{"compound": "YPdGa2", "space_group": "Cmcm, No. 63", "system": "(010) surface plane, 5.0 Å thick film", "method": "r2SCAN+D3(BJ)", "vacuum work function [eV]": 3.38}
{"compound": "NaSr3Sb2H", "space_group": "Immm, No. 71", "system": "(100) surface plane, 11.8 Å thick film", "method": "HISS+SOC", "remark": "doubtful: it includes the strain energy of another functional's geometry", "surface energy γ [J m⁻²]": 0.94}
{"compound": "Ga4NP2As", "space_group": "Pmm2, No. 25", "method": "revM11", "calculated maximum bandgap in the neighbourhood of the Fermi energy [eV]": 5.496, "calculated energy of the lowest unoccupied state relative to the highest occupied state [eV]": 5.496}
{"compound": "ScNi", "system": "(110) film, ~9 Å thick, outermost Ni replaced by Pt", "method": "DFT (r2SCAN)", "vacuum work function [eV]": 3.65}
{"compound": "K2Zn3O4", "space_group": "C2/c, No. 15", "system": "N_O (site 1 of 2), substituted fraction x = 1/16", "method": "r2SCAN+D3(BJ)-ATM", "M_tot per cell [μB]": 1, "maximum spin magnetic moment on a single atom [μB]": 0.584}
{"compound": "Ba6GaSb2", "space_group": "P31m, No. 157", "method": "r2SCAN+SOC", "density of states within about 0.4 eV of the Fermi energy [states/eV per atom]": 0.957}
{"compound": "Cr2Ag2SbS6", "space_group": "C2/m, No. 12", "method": "DFT-PBEsol", "net spin moment [Bohr magnetons per atom]": 0.45}
{"compound": "Si6CSn4Ge", "space_group": "P1, No. 1", "system": "As_Sn (site 2 of 4), substituted fraction x = 1/12", "method": "hybrid DFT (HSE06)", "density of states within about 0.4 eV of the Fermi energy [states/eV per atom]": 0.109}
{"compound": "lutetium pyrosilicate", "space_group": "P4_32_12, No. 96", "method": "hybrid DFT (HSE06)", "calculated band gap Eg [eV]": 7.04, "measured": "Lu2Si2O7 (C2/m): optical gap = 7.15 eV (10 K, exciton peak in synchrotron VUV luminescence excitation)"}
{"compound": "BaAgZn2", "space_group": "R-3m, No. 166", "system": "(11-20) surface plane, 6.7 Å thick film", "method": "DFT-PBEsol", "vacuum work function [eV]": 3.16}
{"compound": "wurtzstannite copper zinc germanium sulfide", "system": "Cl_S (site 1 of 3), substituted fraction x = 1/16", "method": "DFT-PBEsol", "calculated maximum bandgap in the neighbourhood of the Fermi energy [eV]": 0.364, "calculated energy of the lowest unoccupied state relative to the highest occupied state [eV]": 0.048, "measured": "undoped Cu2ZnGeS4 (orthorhombic, Pmn21): band gap = 2.1 eV"}
{"compound": "Y4Al2O", "space_group": "I4/mmm", "method": "hybrid DFT (HSE06)", "remark": "doubtful: it includes the strain energy of another functional's geometry", "formation enthalpy [eV atom⁻¹]": -1.12}